First-principles data

Within DFT (PBE), EuBi2O4Br (P4/mmm, No. 123) (ε_biax = -1.2% in the (001) plane) is found to have a strain perpendicular to the (001) plane of 0.902 %.

rutile MgF2 (P42/mnm) (at 7.5 GPa) was studied in DFT (PBEsol), where its calculated E_g (direct) equals 7.386 eV. As measured, MgF2 (P42/mnm) at ambient pressure has a band gap of 12.4 eV (reflectance).

Within vdW-DF, Ni7Al2Sn2 (P-6m2, No. 187) is found to have a DOS near E_F (about ±0.4 eV) of 0.591 states/eV per atom.

hexagonal close-packed rhodium was studied in DFT (PBE), where its density ρ equals 12.12 g/cm^3, its mean NN distance equals 2.699 angstrom, its unit cell dimension a equals 2.725 angstrom, its unit-cell parameter c equals 4.386 angstrom and its average Rh-site bond length (12 nearest neighbors) equals 2.712 angstrom. Experimentally, Rh (Fm-3m) has a density of 12.44 g/cm³ (298 K).

Within r2SCAN meta-GGA, Mn3BiO8 (R-3m, No. 166) is found to have a total magnetic moment per atom of 0.67 Bohr magnetons per atom.

Within DFT (PBEsol), Li2Ni2CS (P4mm, No. 99) is found to have a V/N of 12.1 A^3/atom.

In4SeS3 (P3m1, No. 156) was studied in HSE06@PBE, where its calculated E_g (direct) equals 1.353 eV.

Al8PAs6Sb (Pmm2, No. 25) was studied in DFT (PBEsol), where its effective mass of electrons equals 0.23 m_0.